First-principles data

Formula; Space group; Case; Theory; Remark; Result; measured
Fe2Co; -; (010) surface slab, about 8 Å thick ({110} on the underlying cubic axes); DFT (PBE); -; net magnetization 2.3 Bohr magnetons per atom; -
ordered In0.5Al0.5P0.5Sb0.5(11-20) surface; #156; 8.5 Å film; WC; -; EA 4.0 eV; -
MgCdSn2O6; R3; In substituting for Cd, 1 in 4; DFT (PBEsol); -; "a-axis length 5.413 Å; unit-cell parameter c 14.42 Å; average distance from the dopant site to its 6 nearest neighbors 2.237 Å; ΔV_atom/V_atom 0.555 %"; -
Ti2CuAl; Cmmm; -; DFT (PBEsol); -; formation energy -0.2 eV/atom; -
rock-salt strontium selenide; #225; Cl replacing Se (Cl_Se), 1 in 16; DFT (PBE); doubtful: it includes the strain energy of another functional's geometry; ΔE_sub 0.6 eV; -
GeC7; #215; -; HSE06@PBE; -; "calculated width of the largest electronic gap close to E_F 3.481 eV; calculated HOMO-LUMO gap 3.481 eV"; -
ordered In0.2Al0.8P0.6As0.4; #8; neutral P vacancy (V_P) (site 3 of 3), 30-atom cell; DFT-LDA; -; "calculated width of the largest electronic gap close to E_F 0.507 eV; calculated HOMO-LUMO gap 0.000 eV"; -
In5GaPSb5; #8; -; hybrid DFT (HSE06); doubtful: the step to a band edge, which was taken from another method's bands, may not hold here; calculated VBM–CBM gap 0.0 eV; -
KY2AgO4(010) surface; #12; 8.6 Å film; DFT (PBEsol); -; "avg. NN distance r_NN 2.175 Å; separation of the film's two opposite outermost atomic planes 7.246 Å; shortest interatomic distance d_min 2.017 Å"; -
BiSb3Se3Te3; #8; -; PET-MAD-S 1.6+D3(BJ) (machine-learned potential); -; "G_VRH 17.89 GPa; Young's modulus E in the Hill approximation 45.22 GPa"; -
α-MoO3; Pnma; sheet, 1 layer; r²SCAN+rVV10; -; calculated min. direct gap 3.038 eV; MoO3 (orthorhombic alpha-MoO3, Pnma): smallest direct gap 3.2 eV (nanostructure, diffuse reflectance spectroscopy)
ZnSnBr6; R3; sheet, 2 layers; PBE+D3; -; EA 5.5 eV; -
TiTa3C3(11-20) surface; #160; 6.1 Å film; DFT-LDA; -; work function Φ 4.1 eV; -
LiPd; -; (11-20) surface slab, about 10 Å thick; DFT-LDA; doubtful; average DOS within approximately ±0.2 eV of the Fermi level 0.394 states/eV per atom; -
MoIrO4; #14; -; PET-OMat-S (machine-learned potential); -; volume 11 Å³ per atom; -
Al3FeCo2Ni2; #107; -; revPBE; -; "average DOS within approximately ±0.4 eV of the Fermi level 0.549 states/eV per atom; spin polarization ratio near the Fermi energy -19.35 %; maximum site-projected spin moment 2.892 Bohr magnetons"; -